First-principles data

At the GGA-PBEsol level, orthorhombic CoPt2Ni (space group Cmmm) (+1% equibiaxial strain in (010)) shows a V/N of 13.0 Å³ per atom. At the GGA-PBE level, TaTiSi2 (space group P21/m) shows a V/N of 15.1 Å³ per atom. At the optB88-vdW level, C40 TaGe2 (+1.5% axial strain in the [0001] direction) shows a V/N of 16.9 Å³ per atom. Experimentally, unstrained TaGe2 (P6222) has a volume of 15.79 Å³/atom (diffraction). According to r²SCAN, Sr2VGe2O8 (space group P4bm) has a maximum atom-resolved spin moment of 1.020 μ_B. According to CHGNet 0.3.0 (machine-learned potential), orthorhombic Ca2Zn3O5 (space group Immm) (remark: without LO-TO splitting) has an ω_max(Γ) of 601 cm-1. At the WC level, a sheet of In2GaSe3 (+1% uniaxial strain along a shortest lattice vector) shows a conduction-band effective mass of 0.17 m0. According to GGA-PBEsol, Bi4AsO4I (space group C2/m) has a V/N of 19.6 Å³ per atom. According to PBEsol+D3(BJ), orthorhombic In2GaTe2Se (space group Immm) (+1.5% axial strain in the [010] direction) has a density of states within about 0.2 eV of the Fermi energy of 0.362 states/eV per atom. At the GGA-PBEsol level, orthorhombic HfNbO4 (space group Pmn21) (remark: doubtful: it includes the strain energy of another functional's geometry) shows an E_form of -3.11 eV per atom. At the PBE0@PBE level, tetragonal Pb2ZrSnO6 (space group P4/mmm) (16 GPa) shows a calculated minimum direct band gap of 4.257 eV. According to SCAN, rhombohedral B6O (space group R-3m) (-3% axial strain in the [0001] direction) has a conduction-band effective mass of 0.34 m0. According to optB86b-vdW, rhombohedral LiSbO3 (space group R-3) (lattice fixed to that of LiBiO3) has a conduction-band effective mass of 0.40 m0. At the RPBE level, an atomically thin sheet of HfSe2 shows an ionisation energy of 5.72 eV. According to GGA-PBEsol, tetragonal KLiTe (space group P4/nmm) (+1.5% equibiaxial strain in (001)) (remark: without LO-TO splitting) has an ω_max(Γ) of 326 cm-1. According to PET-MAD-S 1.6 (machine-learned potential), trigonal Pb3Hg3Se2Te4 (space group P3m1) (remark: without LO-TO splitting) has an ω_max(Γ) of 152 cm-1. At the PET-OMat-S (machine-learned potential) level, TaNiSi (space group F-43m) (remark: without LO-TO splitting) shows an ω_max(Γ) of 303 cm-1.